Computed values

With DFT (PBE), we obtain for a nanosheet of ZrSnSe₄ (both in-plane lattice constants changed by +1.5%) (remark: without LO-TO splitting) an ω_max(Γ) of 221 cm^-1.
Calculations on cuprite Cu₂O with optB88-vdW (remark: without LO-TO splitting) yield an ω_max(Γ) of 619 cm^-1. Experimentally, it has a highest zone-centre phonon of 79 meV (Γ4- (Γ15-) mode).
Calculations on Sc₂CH₂ (I4̄m2, No. 119) with DFT (r2SCAN) (remark: without LO-TO splitting) yield an ω_max(Γ) of 1662 cm^-1.
With DFT (PBEsol), we obtain for L12 PdCu₃ ((001) plane strained biaxially by +2%, remaining dimensions unchanged) (remark: without LO-TO splitting) an ω_max(Γ) of 230 cm^-1.
With DFT (r2SCAN), we obtain for wurtzite InSb (remark: without LO-TO splitting) an ω_max(Γ) of 176 cm^-1. As measured, InSb (F-43m) has a highest zone-centre phonon of 179.5 cm⁻¹ (300 K, THz-TDS and far-FTIR reflectivity).
With DFT (PBE), we obtain for HfN (Fm3̄m, No. 225) (cell parameters taken from TiN) (remark: without LO-TO splitting) an ω_max(Γ) of 691 cm^-1.
Calculations on MnFe₂Ni (P4mm, No. 99) with MEAM (force field) (remark: without LO-TO splitting) yield an ω_max(Γ) of 253 cm^-1.
Calculations on LiScF₄ (R3̄m, No. 166) with SevenNet-0 (machine-learned potential) (remark: without LO-TO splitting) yield an ω_max(Γ) of 470 cm^-1.
Calculations on Na6PBi (P-6m2) with DFT (PBEsol) (remark: without LO-TO splitting) yield an ω_max(Γ) of 215 cm^-1.
Calculations on CuAu-ordered CuInSe₂ with DFT (PBEsol) (remark: without LO-TO splitting) yield an ω_max(Γ) of 207 cm^-1. As measured, CuInSe2 (I-42d) has a highest zone-centre phonon of 212 cm⁻¹ (unpolarised far-infrared reflectivity).
Calculations on MgSn3O4 (Cm) (+2.4% uniaxial strain along [001], other dimensions held) with SevenNet-l3i5+D3(BJ) (machine-learned potential) (remark: doubtful: it relaxed to a cell whose proportions differ from the given one's by over 8%; without LO-TO splitting) yield an ω_max(Γ) of 460 cm^-1.
Calculations on ordered Mg₀.₅Zn₀.₅O (R3m, No. 160) with MACE-MPA-0 (machine-learned potential) (remark: without LO-TO splitting) yield an ω_max(Γ) of 516 cm^-1.
With DFT (r2SCAN), we obtain for YbMg₂Sb₂ (P3̄m1, No. 164) (remark: without LO-TO splitting) an ω_max(Γ) of 246 cm^-1.
Calculations on Sc₄InBP₆ (P3m1, No. 156) with PET-OMat-S (machine-learned potential) (remark: without LO-TO splitting) yield an ω_max(Γ) of 664 cm^-1.
With DFT (PBEsol), we obtain for hcp Al (P6₃/mmc, No. 194) (under biaxial strain of -0.5% in the (0001) plane) (remark: without LO-TO splitting) an ω_max(Γ) of 305 cm^-1.
With GFN1-xTB (tight binding), we obtain for AlB₅As₆ (P6̄2m, No. 189) (remark: doubtful: it relaxed to a cell whose proportions differ from the given one's by over 8%; without LO-TO splitting) an ω_max(Γ) of 899 cm^-1.